Simulation summary

Experimentally, Li3NbO4 (C2/m) at ambient pressure has a volume of 9.48 Å³/atom (300 K, diffraction). r2SCAN+SOC gives Li3NbO4 (lithium orthoniobate) (I4/mmm) (P = 6 GPa) a mean atomic volume of 8.5 Å³/atom.

EAM (force field) gives Ti4Mg3 (P6/mmm) a mean atomic volume of 19.9 Å³/atom.